DFT results

Crystal, Space group, System, Theory, Remark, Result, observed
CsRbH4N2, Pm, -, PBEsol, -, calculated smallest direct gap 1.965 eV, -
Sr2GaAuN, P4/mmm, -, LDA, -, volume 21.1 Å³/atom, -
IrPS, Pmn21, -, r2SCAN-L, -, electron effective mass 0.51 m_e, -
TaNiCuAl, F-43m, -, PBEsol, -, bulk modulus 193 GPa, -
ZnSiF6, R-3, -, r2SCAN+D4+SOC, -, calculated smallest direct gap 7.070 eV, -
BaMnSO, P21/m, -1% biaxial strain parallel to (010), PBEsol, doubtful: it relaxed to a cell whose proportions differ from the given one's by over 8%, magnetic moment 0.00 μB/atom, -
TiF2, R3m, -, PET-MAD-S 1.6+D3(BJ) (machine-learned potential), -, volume 11.6 Å³/atom, TiF2 (Fm-3m): volume 11.42 Å³/atom (diffraction)
ZrAu2Al, P63/mmc, -, HSE06, -, calculated band gap 0.00 eV, -
BaNiO3, P63mc, uniaxially strained by +3% along [11-20], PET-OMat-S (machine-learned potential), -, volume 13.9 Å³/atom, unstrained BaNiO3 (P63mc): volume 13.20 Å³/atom (diffraction)
NbCuNi6, Cmmm, -, HSE12, -, volume 11.3 Å³/atom, -
GaAl2As2Sb, I-4m2, "+2.25% uniaxial strain along [100], other dimensions held", evGW@r2SCAN, -, calculated smallest direct gap 1.901 eV, -
AgAuAl2O4, P-6m2, -, TASK, -, hole mass (harmonic mean over directions) 0.488 m_e, -
ScHfN2, P4/mmm, -, HSE06, -, density of states within about 0.2 eV of the Fermi level 0.174 states/eV per atom; mean Fermi velocity 11.02 10⁵ m/s, -
ThCr2Si2-type LaCo2P2, I4/mmm, under 6 GPa pressure, WC, -, calculated band gap 0.00 eV, "LaCo2P2 (I4/mmm) at ambient pressure: band gap 0 eV (a metal, no gap)"
V5Ni, Cmmm, under 3 GPa pressure, HISS, -, calculated band gap 0.00 eV, -
ordered MgS0.2Se0.8, I4/mmm, +1.5% biaxial strain parallel to (001), PBEsol, -, volume 20.1 Å³/atom, -